Simulation summary

Formula	Space group	System	Functional	Volume [Å³/atom]	experimental value
Pt2Mo-type VNi₂	Immm	+1.2% biaxial strain parallel to (001)	HISS	11	unstrained VNi2 (Immm): volume 11.57 Å³/atom (diffraction)
orthorhombic Ti₃Sn	-	-	GGA-PBEsol	17	-
Cs2CaZn2S4	C2/m	+1% uniaxial strain along [010]	r2SCAN+D3(BJ)-ATM	26	-
trigonal C1 Ho2 N2 O2	P3̄m1	-	r²SCAN	14	-